Q: What does HSE06 give for orthorhombic tridymite (SiO2) (space group C2221) (-0.5% biaxial strain in the (001) plane)?
A: The calculated band gap is 7.41 eV.
As measured, unstrained SiO2 (phase not stated) has a band gap of 9.0 eV (indirect).

Task: estimate the HSE06 result for B35 iron germanide (under uniaxial strain of -2.4% in the [1-100] direction) (remark: without LO-TO splitting).
Answer: top optical phonon 327 cm⁻¹
In the lab, unstrained FeGe (cubic B20, P213) shows a highest zone-centre phonon of 290 cm⁻¹ (single crystal, far-infrared reflectivity).